Calculated properties

formula; space group; system; experiment; functional; remark; net moment [μB per atom]
ZrCo7Si8; Pmmm, orthorhombic; -; -; LDA; -; 0.04
ScFeTe3; Pm-3m, cubic; -; -; GGA-PBE; doubtful; 0.48
MoReSe3Te; P3m1, trigonal; pressurized to 3 GPa; -; LDA; -; 0.04
ordered Ba0.5Sr0.5MnO3; P-6m2, hexagonal; -1.2% uniaxial deformation along [1-100]; -; GGA-PBE; not the ground state; 0.60
RbCuScN2; P-4m2, tetragonal; +3% uniaxial deformation along [100]; -; LDA; -; 0.00
L12 Pt3Mn; Pm-3m; spins alternating (001) planes; Pt3Mn (Cu3Au type, Pm-3m): saturation moment per atom 1.01 μB (0 K, ordered state); GGA-PBE; -; 0.00
nickel phosphorus triselenide; R3, rhombohedral; -1.5% (0001) biaxial strain; -; LDA; -; 0.00
BaFeO3; Pm-3m; -; saturation moment per atom 0.7 μB (cubic perovskite, powder, in a saturating field, magnetisation); GGA-PBE; -; 0.72
FeCo3PtNi3; P4mm, tetragonal; -1% uniaxial deformation along [001]; -; BLYP; -; 1.26
Mn2FeTe3; R-3c; at 8 GPa; -; GGA-PBEsol; doubtful; 0.59
FeSbO4; F222; -; -; PBE+U; -; 0.00
Ti2Nb3CrN6; P3m1, trigonal; -; -; LAK; -; 0.20
TaCrN2; P3m1; spins ferromagnetic; -; WC; -; 0.34
manganese sulfide; R-3m, rhombohedral; +3.6% (0001) biaxial strain; -; MS2; -; 0.00
Hf2TiVO8; Cmm2, orthorhombic; -; -; GGA-PBEsol; -; 0.08
Ru4SiPb; P-6m2, hexagonal; -; -; GGA-PBEsol; -; 0.19